cubic CsO4Cl (space group F-43m) by HSE06@PBE → calculated smallest valence-to-conduction band gap at the same k-point 7.481 eV
zinc-blende BP (space group F-43m), +2.4% biaxial strain in the (001) plane, other dimensions held by GFN1-xTB (tight binding) → calculated smallest valence-to-conduction band gap at the same k-point 2.900 eV [experiment: BP (F-43m): smallest direct gap = 4.25 eV (film, photo- and electroreflectance)]
BAl2P3 (space group Imm2) by PBEsol+D3(BJ) → calculated smallest valence-to-conduction band gap at the same k-point 0.930 eV
NaMgAs (space group P4/nmm), (001) in-plane biaxial strain of +2% by GW (G0W0 from PBE) → calculated smallest valence-to-conduction band gap at the same k-point 1.799 eV
defect chalcopyrite CdGa2S4 by PBEsol+D3(BJ) → calculated smallest valence-to-conduction band gap at the same k-point 2.197 eV [experiment: smallest direct gap = 3.44 eV (optical absorption)]
ordered Sc0.75Al0.25N (space group I4/mmm) by optB88-vdW → calculated smallest valence-to-conduction band gap at the same k-point 0.382 eV
wurtzite AlN (space group P63mc) by GW (G0W0 from PBE) → calculated smallest valence-to-conduction band gap at the same k-point 5.771 eV [experiment: band gap = 5.9 eV (wurtzite, 300 K)]
K2Te (space group Fm-3m), +2% biaxial strain in the (001) plane, other dimensions held by GW (G0W0 from PBEsol) → calculated smallest valence-to-conduction band gap at the same k-point 3.584 eV
zinc-blende InP (space group F-43m), under biaxial strain of +1.5% in the (001) plane, other dimensions fixed by DFT (LDA) → calculated smallest valence-to-conduction band gap at the same k-point 0.223 eV [experiment: unstrained InP (sphalerite, F-43m): band gap = 1.35 eV (at Γ)]
A-La2O3 by GW (G0W0 from PBE) → calculated smallest valence-to-conduction band gap at the same k-point 5.790 eV [experiment: La2O3 (C-form, Ia-3): optical gap = 5.6 eV (film, onset of strong absorption, UV absorption edge)]
cubic BAs (space group F-43m), at 3 GPa by PBE0@PBE → calculated smallest valence-to-conduction band gap at the same k-point 4.760 eV [experiment: BAs (F-43m) at ambient pressure: smallest direct gap = 4.12 eV (298 K, ellipsometry)]
2H-LiNbS2 (space group P63/mmc) by GW (G0W0 from PBE) → calculated smallest valence-to-conduction band gap at the same k-point 2.068 eV
zinc-blende CdTe (space group F-43m), +0.5% biaxial strain in the (001) plane by GW (G0W0 from PBE) → calculated smallest valence-to-conduction band gap at the same k-point 1.345 eV [experiment: unstrained CdTe (zincblende, F-43m): band gap = 1.43 eV (298 K)]
YGaN2 (space group P3m1) by GW (G0W0 from PBE) → calculated smallest valence-to-conduction band gap at the same k-point 1.848 eV
HfSiC2 (space group R3m), -1% uniaxial strain along [0001] by HSE06@PBE → calculated smallest valence-to-conduction band gap at the same k-point 2.182 eV
SrMg2As2 (space group P-3m1) by DFT-PBEsol → calculated smallest valence-to-conduction band gap at the same k-point 1.526 eV
half-Heusler VCoSn by DFT (LDA) → calculated smallest valence-to-conduction band gap at the same k-point 1.141 eV
CaAl2Si2-type BaMg2As2 (space group P-3m1) by DFT-PBEsol → calculated smallest valence-to-conduction band gap at the same k-point 1.480 eV
NaTaN2 (space group R-3m), (11-20) in-plane biaxial strain of -1.6% by rev-vdW-DF2 → calculated smallest valence-to-conduction band gap at the same k-point 1.897 eV
Ga2AlBN4 (space group P-42m), under biaxial strain of +2.25% in the (001) plane, other dimensions fixed by r2SCANh → calculated smallest valence-to-conduction band gap at the same k-point 3.840 eV
alpha-rhombohedral B, under biaxial strain of -2.4% in the (10-10) plane, other dimensions fixed by DFT-PBEsol → calculated smallest valence-to-conduction band gap at the same k-point 1.564 eV [experiment: B (amorphous): smallest direct gap = 1.38 eV (film, from spectral dependence of imaginary permittivity, optical constants)]
ScGaN2 (space group R-3m) by DFT-PBEsol → calculated smallest valence-to-conduction band gap at the same k-point 2.851 eV
ScInGaN3 (space group P3m1), (0001) in-plane biaxial strain of +0.75% by DFT-HSE06 → calculated smallest valence-to-conduction band gap at the same k-point 2.952 eV
ordered In0.25Al0.75P (space group R3m), fixed InAl3As4 cell by B3LYP → calculated smallest valence-to-conduction band gap at the same k-point 2.523 eV
AlBN2 (space group P3m1), -1.5% uniaxial strain along [1-100] by HSE06@PBE → calculated smallest valence-to-conduction band gap at the same k-point 6.555 eV
TiSi2C3 (space group I-4m2), +1% biaxial strain in the (001) plane by HSEsol → calculated smallest valence-to-conduction band gap at the same k-point 1.652 eV
zinc-blende GaP (space group F-43m), +0.8% biaxial strain in the (001) plane by HSE06@PBE → calculated smallest valence-to-conduction band gap at the same k-point 2.660 eV [experiment: unstrained GaP (zincblende, F-43m): smallest direct gap = 2.8 eV (Γ15v to Γ1c)]
KLiSe (space group P4/nmm), (110) in-plane biaxial strain of -0.75% by DFT-HSE06 → calculated smallest valence-to-conduction band gap at the same k-point 3.752 eV
zinc-blende BN, uniaxial strain ε = +2.4% along [001] by HSE06@PBE → calculated smallest valence-to-conduction band gap at the same k-point 10.39 eV [experiment: BN (hexagonal (layered), P63/mmc): smallest direct gap = 6.42 eV (film, 300 K, photocurrent excitation spectroscopy)]
GeSiC2 (space group R3m), +3% biaxial strain in the (0001) plane by PBE0@PBE → calculated smallest valence-to-conduction band gap at the same k-point 3.336 eV
Al4AsBi3 (space group P-4m2) by PBE0 → calculated smallest valence-to-conduction band gap at the same k-point 1.304 eV
β-SiC by DFT-HSE06 → calculated smallest valence-to-conduction band gap at the same k-point 5.770 eV [experiment: smallest direct gap = 6.0 eV (3C, 298 K)]